Measurements on unstrained PtSn4 (Ccce) find a volume of 23.39 Å³/atom (diffraction). When PtSn4 (Ccce, no. 68) (uniaxial strain ε = -3% along [001]) is calculated with PET-MAD-S 1.6 (machine-learned potential), the volume is 23.7 Å³/atom.
When MoSSe (P3m1, no. 156) is calculated with PBE+D3(BJ), the elastic stiffness constant C33 is 64.10 GPa and the elastic stiffness constant C44 is 21.14 GPa.
In the lab, unstrained Sr3Co2O5Cl2 (I4/mmm) shows a volume of 15.06 Å³/atom (diffraction). We ran PBEsol on Ruddlesden–Popper Sr3Co2O5Cl2 (+2% biaxial strain parallel to (001)) and found that its volume is 14.7 Å³/atom.
When CrMoN2 (P-6m2, no. 187) is calculated with PBE (remark: not the ground state), the magnetization M is 0.33 Bohr magnetons per atom.